Computed values

tetragonal Hf2PtW in P4/mmm; DFT-HSE06; atomic volume 18 Å³/atom
tetragonal CrLa2P4Ru3 in P-4m2; WC; magnetization M 0.2 μB/atom
Ir2InB in Cmcm; DFT-PBEsol; formation energy per atom -0.2 eV per atom
monoclinic CoCu3Fe2 in Pm, under 6 GPa; MACE-MPA-0 (machine-learned potential) (remark: doubtful); atomic volume 11 Å³/atom
orthorhombic Al3As4In2Sb in Imm2; DFT-PBEsol; computed direct band gap 0.628 eV
monoclinic GaIn2Sb3 in C2/c; DFT-PBEsol; computed electronic band gap 0.0 eV
tetragonal Al4NiPtRu2 in P4mm; DFT-PBEsol; lowest zone-centre optic mode frequency (negative when imaginary) 78.16 cm^-1
CdSn3O4 in I4mm; HSE06+D3; computed electronic band gap 0.8 eV
monoclinic CS3Sb2Y6 in C2/m; DFT-r2SCAN; DOS within ~0.4 eV of EF 0.292 states/eV per atom
rhombohedral ordered NaBr0.5I0.5 in R-3m; DFT (LDA); formation energy per atom -1.7 eV per atom
Ta4WCr3N4 in Amm2; MACE-MPA-0 (machine-learned potential); formation energy per atom -0.8 eV per atom
trigonal BGa2In3P6 in P3m1; SG4; atomic volume 21 Å³/atom
monoclinic ordered Zn0.25Cd0.75S in Pm; DFT-r2SCAN; atomic volume 24 Å³/atom
tetragonal NbRh2Zn in I4/mmm; PET-OMat-S (machine-learned potential); elastic constant C44 92.90 GPa; Poisson's ratio (Hill) 0.345; polycrystalline P-wave velocity 5.419 km s⁻¹; polycrystalline shear wave velocity 2.632 km s⁻¹; θD^el 357.4 K
MnFe3Al2 in P-3m1; DFT-PBEsol (remark: doubtful); formation energy per atom -0.3 eV per atom
monoclinic ordered Zr0.5Ti0.5Se2 in P2/m; HSE06+D3(BJ); atomic volume 22 Å³/atom [experimental value: volume = 23.13 Å³/atom (diffraction)]
Fe6InGa3Al2 in Cm; DFT-r2SCAN (remark: doubtful); atomic volume 14 Å³/atom
orthorhombic MoPt2 in Immm, biaxially strained by +2% in the (010) plane; DFT-HSE06; DOS within ~0.2 eV of EF 0.483 states/eV per atom; avg. Fermi velocity vF 6.219 10⁵ m/s; E_strain 14.51 meV per atom; ⟨σ∥⟩ (tension positive) 7.539 GPa
triclinic C3H6N10O3 in P1; rVV10; computed electronic band gap 1.1 eV
rhombohedral CoNiSi3V in R3m; SevenNet-0 (machine-learned potential); atomic volume 13 Å³/atom
orthorhombic AgAuLa2Mg4 in Amm2, biaxially strained by +1.2% in the (010) plane; DFT-PBEsol; atomic volume 24 Å³/atom
ZrS2 in P63mc, +1% biaxial strain in the (0001) plane; r²SCAN+rVV10; directional harmonic mean hole mass ⟨1/mh*⟩⁻¹ 0.863 m0; E_strain 2.246 meV per atom; ⟨σ∥⟩ (tension positive) 1.589 GPa
Sr5BiPO2 in Cm, on the lattice of Ba5BiPO2; DFT-r2SCAN; strong-absorption onset (α = 10 μm⁻¹) 1.886 eV; reflectivity at 589 nm 30.84 %; n at 589 nm 3.313; k at 589 nm 0.746; n at 193 nm 1.226; k at 193 nm 1.171
monoclinic C5CrMo2W2 in Pm, ordered, space group Amm2, 25% unlike pairs; DFT-r2SCAN; atomic volume 10 Å³/atom